Calculated properties

alpha-ditantalum carbide [P-3m1], Cd_Ta, 1 in every 18 substituted
functional: DFT (PBEsol)
density of states within about 0.4 eV of the Fermi energy: 0.322 states/eV per atom

rhombohedral diiron trioxide (Fe2O3) [R-3c]
functional: DFT (PBEsol)
cell volume per atom: 8.6 A^3/atom
expt.: volume 10.06 Å³/atom (diffraction)